Calculated properties

With r2SCAN, we obtain for La2YO4Br in P4/mmm a Wulff-averaged surface energy of 0.53 J/m², a percentage of total facet area from the dominant form in the equilibrium morphology of 41 %, a flatness of the equilibrium crystal shape of 1.86, a Wulff shape elongation of 1, a particle sphericity from the Wulff construction of 0.87 and a 5 nm particle formation energy of -3.421 eV per atom.
Calculations on Ag₂ZnSiO₄ in #7 with r2SCAN yield a cell volume per atom of 13.0 Å³/atom. As measured, it has a volume of 12.98 Å³/atom (diffraction).
With HSE06, we obtain for CuPN₂ in #122 a computed lowest direct bandgap of 3.72 eV, a theoretical density of 5.30 g cm⁻³ and an energy relative to competing phases of -13 meV per atom.
Calculations on Sr₃Ir₂O₇ in #15 with r2SCAN yield a computed lowest direct bandgap of 0.18 eV. Measurements on Sr3Ir2O7 (I4/mmm) find a smallest direct gap of 0.3 eV (single crystal, 10 K, optical conductivity from ab-plane reflectivity).
With HSE06+D3, we obtain for (C₃AsN₃BrF₇)(C₃AsN₃F₈)₃ in #1 a computed lowest direct bandgap of 5.30 eV, a computed E_g (with SOC) of 5.21 eV, a theoretical density of 2.51 g cm⁻³ and an energy relative to competing phases of 148 meV per atom.
Calculations on Ag₃AlF₆ in #12 with r2SCAN yield a theoretical density of 5.99 g cm⁻³, an energy relative to competing phases of 1 meV per atom and a cohesive energy (E_coh) of 4.01 eV per atom.
Calculations on the pyrochlore La₂Ti₂O₇(211) surface in #227 with r2SCAN yield a surface energy γ of 1.26 J/m².
With HSE06, we obtain for La₂SiF₂ in #164 a computed VBM–CBM gap of 0.49 eV.